DFT results

Q: What does r2SCAN+rVV10 give for orthorhombic ordered Hf0.25Ti0.75Si2 (space group Amm2, No. 38) (remark: doubtful: it includes the strain energy of another functional's geometry)?
A: The enthalpy of formation is -0.6 eV atom⁻¹.

Task: estimate the r2SCAN result for hexagonal AlScBi2O6 (space group P-6m2, No. 187) (remark: doubtful: it includes the strain energy of another functional's geometry).
Answer: enthalpy of formation -2.3 eV atom⁻¹

Q: What does revPBE give for K2LiBiI6 (space group Fm-3m) (remark: doubtful: it includes the strain energy of another functional's geometry)?
A: The enthalpy of formation is -1.1 eV atom⁻¹.

Q: What does PBEsol give for orthorhombic Pb2Cs2Cl3I3 (space group Pmm2, No. 25) (remark: doubtful: it includes the strain energy of another functional's geometry)?
A: The enthalpy of formation is -1.3 eV atom⁻¹.

Q: What does PBE+U give for monoclinic MnNa2O2F (space group C2/m, No. 12)?
A: The enthalpy of formation is -2.3 eV atom⁻¹.

In the lab, HfN (Fm-3m) shows a formation enthalpy of -88.2 kcal/mol (B1, 298 K).
Q: What does PET-OMat-S (machine-learned potential) give for B1 HfN?
A: The enthalpy of formation is -1.8 eV atom⁻¹.

Q: What does PBEsol give for TiWCo3Al3 (space group P-4m2)?
A: The enthalpy of formation is -0.2 eV atom⁻¹.

Q: What does PBE+D3(BJ) give for monoclinic PtTiSe4 (space group P2/m, No. 10)?
A: The enthalpy of formation is -0.7 eV atom⁻¹.

As measured, Ge3N4 (phase not stated) has a formation enthalpy of -15.1 kcal/mol, or -0.0935 eV/atom (298 K).
Q: What does TPSS give for γ-Ge3N4 (space group Fd-3m) (remark: doubtful: it includes the strain energy of another functional's geometry)?
A: The enthalpy of formation is 0.0 eV atom⁻¹.

Experiment gives RhAl (Pm-3m) a formation enthalpy of -212.7 kJ/mol (powder, direct synthesis calorimetry).
Q: What does PBEsol give for CsCl-type RhAl?
A: The enthalpy of formation is -1.1 eV atom⁻¹.

Task: estimate the vdW-DF-cx result for Ti2S3Se (space group P3m1) (remark: doubtful: it includes the strain energy of another functional's geometry).
Answer: enthalpy of formation -1.6 eV atom⁻¹

Task: estimate the PBEsol result for orthorhombic In6P2AsSb3 (space group Pmm2, No. 25).
Answer: enthalpy of formation -0.1 eV atom⁻¹

Task: estimate the PBE result for tetragonal TaAlPb2O6 (space group P4/mmm, No. 123).
Answer: enthalpy of formation -2.2 eV atom⁻¹

Q: What does PBEsol give for cubic Fe4ScGd (space group F-43m, No. 216)?
A: The enthalpy of formation is -0.1 eV atom⁻¹.

Q: What does rev-vdW-DF2 give for tetragonal AsMnO3 (space group I4mm, No. 107)?
A: The enthalpy of formation is -1.2 eV atom⁻¹.

Experimentally, Fe4N (Pm-3m) has a formation enthalpy of -2.5 kcal/mol, or -0.0217 eV/atom (298 K).
Task: estimate the PW91 result for cubic Fe4N (space group Pm-3m, No. 221) (remark: doubtful: it includes the strain energy of another functional's geometry).
Answer: enthalpy of formation 0.1 eV atom⁻¹

Task: estimate the r2SCAN+rVV10+SOC result for tetragonal CdPbPF (space group P4/nmm, No. 129).
Answer: enthalpy of formation -0.9 eV atom⁻¹

Task: estimate the PBEsol result for monoclinic Al3Ga3As2Sb4 (space group Cm, No. 8).
Answer: enthalpy of formation -0.2 eV atom⁻¹

Q: What does r2SCAN+rVV10 give for Mg4HfSnO8 (space group C2/m)?
A: The enthalpy of formation is -2.9 eV atom⁻¹.

Experimentally, EuPb3 (AuCu3 type, Pm-3m) has a formation enthalpy of -41.94 kcal/mol (298 K, DTA).
Task: estimate the PBEsol result for EuPb3 (space group P4/mmm).
Answer: enthalpy of formation -0.5 eV atom⁻¹

Task: estimate the PBEsol result for LaMnAl2 (space group P4/mmm).
Answer: enthalpy of formation -0.2 eV atom⁻¹

Task: estimate the revPBE result for InCuO (space group Cmme) (remark: doubtful: it relaxed to a cell whose proportions differ from the given one's by over 8%).
Answer: enthalpy of formation -0.4 eV atom⁻¹

Task: estimate the PBE result for trigonal TiSnSe4 (space group P-3m1, No. 164) (remark: doubtful: it includes the strain energy of another functional's geometry).
Answer: enthalpy of formation -0.5 eV atom⁻¹

Q: What does r2SCAN give for hexagonal Pb4Hg3InNa8 (space group P-6m2, No. 187) (remark: doubtful: it includes the strain energy of another functional's geometry)?
A: The enthalpy of formation is -0.2 eV atom⁻¹.

Task: estimate the rev-vdW-DF2 result for BiMnS3 (space group C2/m).
Answer: enthalpy of formation -0.5 eV atom⁻¹

In the lab, In2O3 (Ia-3) shows a formation enthalpy of -221.3 kcal/mol, or -1.919 eV/atom (298 K).
Q: What does r2SCAN+D4 give for In2O3 (space group P-4m2)?
A: The enthalpy of formation is -1.5 eV atom⁻¹.

Task: estimate the PBEsol+D3(BJ) result for rhombohedral ordered CdI1.5Cl0.5 (space group R-3m, No. 166) (remark: doubtful: it includes the strain energy of another functional's geometry).
Answer: enthalpy of formation -1.0 eV atom⁻¹

Q: What does PBE give for monoclinic Al2Ga3InN6 (space group Cm, No. 8)?
A: The enthalpy of formation is -0.6 eV atom⁻¹.

When GeO2 (P42/mnm) is measured, the formation enthalpy is -580.1 kJ/mol (298.15 K).
Task: estimate the r2SCAN result for rutile GeO2 (Pnnm starting model) (remark: doubtful: it includes the strain energy of another functional's geometry).
Answer: enthalpy of formation -1.8 eV atom⁻¹

Task: estimate the r2SCAN+D3(BJ)-ATM result for hexagonal NbWO4 (space group P-6m2, No. 187).
Answer: enthalpy of formation -2.2 eV atom⁻¹

Q: What does MACE-MPA-0 (machine-learned potential) give for Pb2GeS3 (space group P3m1)?
A: The enthalpy of formation is -0.4 eV atom⁻¹.

Task: estimate the r2SCAN+D3(BJ) result for cubic CeOS (space group F-43m, No. 216).
Answer: enthalpy of formation -2.4 eV atom⁻¹